Compound; Space group; Case; Theory; Remark; Result; observed
Ga3Ni20B6; Fm-3m; -; RPBE; on (111); "double-layer capacitance (RPBE) 16.7 μF/cm²; RPBE potential of zero charge U_PZC -0.01 V"; -
CaSb2F8; C2/m; -; r2SCAN+rVV10; -; formation enthalpy -3.0 eV atom⁻¹; -
Sc15Ta16O64As; C2; -; DFT (r2SCAN); -; "volumetric mass density 6.92 g/cm3; formation energy with respect to competing phases 12 meV atom⁻¹; cohesion energy 7.28 eV atom⁻¹"; -
Mn2Bi2O7; I-42d; -; DFT (r2SCAN); -; formation enthalpy -1.7 eV atom⁻¹; -
Pd7Fe5; P4/mmm; (112) slab; DFT (r2SCAN); -; surface energy γ 1.8 J/m2; -
Ir6Zr2B; Fm-3m; -; DFT (r2SCAN); -; average volume per atom 15 Å³ per atom; -
GaCdAgTe3; C222_1; elements: metals; DFT (r2SCAN); -; lowest E_f (antisite pair) 0.18 eV; -
TeSe; P3_121; -; HSE06 with spin-orbit coupling; -; "offset of the lowest direct bandgap above the fundamental bandgap (HSE06 hybrid functional with spin–orbit interaction) 0.02 eV; HSE06 energy gap without minus with spin-orbit interaction 0.16 eV"; -
SnCuLa3S7; P6_3; -; DFT (r2SCAN); -; average volume per atom 24 Å³ per atom; -
BiAl3Ga12P16; I-43m; -; r2SCANh; -; average volume per atom 21 Å³ per atom; -
Sc2La2BaO7; I4/mmm; (110) slab; DFT (r2SCAN); -; surface energy γ 1.2 J/m2; -
LaMoO5; P21/c; -; DD-r2SCANH with spin-orbit coupling; -; DD-r²SCANH direct–fundamental gap difference Eg,dir − Eg 0.08 eV; -
Cu3Pt2Lu; R3m; (01-12) slab; r2SCAN+rVV10; -; surface energy γ 2.1 J/m2; -
BeCd3Te4; P-43m; aluminum interstitial (Al_i); the study of a defect in DD-RSH-CAM (with r2SCAN+rVV10's lattice and size correction); -; "DD-RSH-CAM donor transition level below the conduction band minimum 0.20 eV; EA − E_VBM of the defect (DD-RSH-CAM) 2.30 eV; depth of the deepest CTL from the closest band edge (DD-RSH-CAM functional) 0.94 eV"; -
dipotassium disulfide; P-62m; -; r2SCAN+rVV10; -; formation enthalpy -1.1 eV atom⁻¹; formation enthalpy -432.2 kJ/mol (298 K)
wurtz-stannite SnCdLi2S4; -; -; HSE06+D3; -; "theoretical minimum direct energy gap 3.20 eV; theoretical fundamental gap including spin–orbit effects 3.18 eV; volumetric mass density 3.59 g/cm3; formation energy with respect to competing phases 1 meV atom⁻¹"; optical gap 3.26 eV (diffuse-reflectance spectroscopy), band gap 3.26 eV (powder, diffuse reflectance)
Ni4Fe5; I4/mmm; (109) slab; DFT (r2SCAN); -; vacuum work function 4.9 eV; -
ferroelectric orthorhombic hafnium(IV) oxide; -; -; hybrid DFT (HSE06); -; theoretical E_gap 6.1 eV; HfO2 (phase not stated): band gap 6.0 eV
InBaF5; P2_12_12_1; -; DFT (r2SCAN); -; "modulus of rigidity 30 GPa; Young's modulus E 78 GPa"; -
MgBi4Te7; P-3m1; -; the study of doping limits (r2SCAN+rVV10, against HSE06's band edges); -; "n-type doping limit below the CBM 0.298 eV; p-type doping limit above the VBM 0.31 eV"; -
Cu3Au-type PtNi3; -; (111) slab; DFT (r2SCAN); -; vacuum work function 4.9 eV; -
Ti7ZrPb24O40; P1; -; r2SCANh; -; formation enthalpy -1.9 eV atom⁻¹; -
GaNi5Fe2; Fmmm; (001) slab; DFT (r2SCAN); -; vacuum work function 4.7 eV; -
CoFe3B4; Pm; -; DFT (r2SCAN); -; "modulus of rigidity 159 GPa; Young's modulus E 391 GPa"; -